{"formula": "orthorhombic CSi₇", "sg": "Pmm2, no. 25", "xc": "DFT-PBEsol", "Debye characteristic temperature from elastic data [K]": 666.8}
{"formula": "rhombohedral BeS₄TeZn₄", "sg": "R3m, no. 160", "xc": "PET-MAD-S 1.6 (machine-learned potential)", "lowest ω_opt(Γ) (< 0 if imaginary) [1/cm]": 41.32}
{"formula": "monoclinic Co₂FeGa₃In", "sg": "C2/m, no. 12", "xc": "SevenNet-l3i5 (machine-learned potential)", "mean atomic volume [Å^3/atom]": 14.4}
{"formula": "tetragonal BeMg₃N₂O", "sg": "P4/mmm, no. 123", "xc": "TASK", "remark": "doubtful", "hole effective mass m_h* harmonically averaged over directions [m_0]": 1.184}
{"formula": "CoPtSe4", "sg": "P2/m", "case": "+3% uniaxial strain along [010]", "xc": "rVV10", "mean density of states in a window of roughly ±0.2 eV centred on E_F [states/eV per atom]": 0.380, "E_strain [meV per atom]": 6.647, "axial stress under uniaxial loading (tensile positive) [GPa]": 3.528}
{"formula": "monoclinic Ba₂FN₂", "sg": "C2/c, no. 15", "case": "+2% biaxial (001) strain at constant perpendicular cell length", "xc": "DFT-HSE06", "remark": "doubtful: a missing or small moment may come from starting with too little spin, or none", "mean density of states in a window of roughly ±0.2 eV centred on E_F [states/eV per atom]": 0.151}
{"formula": "rhombohedral AuBiTe₂", "sg": "R3̄m, no. 166", "xc": "LDA (VWN)", "mean density of states in a window of roughly ±0.2 eV centred on E_F [states/eV per atom]": 0.411, "Fermi velocity averaged over the Fermi surface [10⁵ m/s]": 8.269}
{"formula": "orthorhombic PtRh₃", "sg": "Pmm2, no. 25", "xc": "DFT-PBEsol", "ΔE_f [eV per atom]": 0.05}
{"formula": "tetragonal LaN₂Rh₂Sr", "sg": "P4̄m2, no. 115", "xc": "DFT-r2SCAN", "cell parameter a [angstrom]": 3.796, "lattice parameter c [angstrom]": 7.613, "D_calc [g/cm^3]": 6.968, "average nearest-neighbor distance ⟨d_NN⟩ [angstrom]": 2.162}
{"formula": "Cs2LiIrCl6", "sg": "Fm-3m", "xc": "DFT-r2SCAN", "bulk modulus [GPa]": 25}
{"formula": "tetragonal Na₃SbSe₄", "sg": "I4̄2m, no. 121", "xc": "DFT-HSE06", "mean atomic volume [Å^3/atom]": 33.3, "expt.": "Na3SbSe4 (I-43m): volume = 26.38 Å³/atom (diffraction)"}
{"formula": "trigonal AsBaGa", "sg": "P3m1, no. 156", "xc": "DFT-r2SCAN", "ΔE_f [eV per atom]": -0.88}